Computed values

When MnB2 (P6/mmm) is measured, the ordered moment is 2.6 μB (for Mn, by neutron diffraction). When MnB2 (Cmmm) is calculated with AM05+SOC (remark: not the ground state), the density of states within about 0.4 eV of the Fermi level is 0.465 states/eV per atom, the largest spin moment on one atom is 1.954 μB and the largest orbital moment on one atom, in size is 0.006 μB. We ran DFT (LDA) on aluminum monotelluride (AlTe) (No. 225) (-0.75% uniaxial strain along [001]) (remark: without LO-TO splitting) and found that its top optical phonon is 170 cm-1. We ran WC on MgBe2Sb2 (No. 164) (remark: doubtful: it includes the strain energy of another functional's geometry) and found that its energy of formation is 0.00 eV/atom. When TiZn (No. 129) is calculated with HISS (remark: without LO-TO splitting), the top optical phonon is 306 cm-1. We ran HSEsol on ScInN2 (No. 31) and found that its calculated smallest direct gap is 2.514 eV. When Ag3BiTe4 (No. 139) (on the lattice of In3BiTe4) is calculated with DFT-r2SCAN (remark: doubtful), the density of states within about 0.2 eV of the Fermi level is 0.710 states/eV per atom. We ran r2SCAN+rVV10 on Sc2MnOs2Sn (P-3m1) and found that its volume is 16.7 Å³/atom. As measured, unstrained BaSi2 (P-3m1) has a volume of 25.20 Å³/atom (diffraction). We ran r2SCAN+D3(BJ) on trigonal BaSi2 (P-3m1) (-1.5% biaxial strain in the (0001) plane) and found that its volume is 24.8 Å³/atom.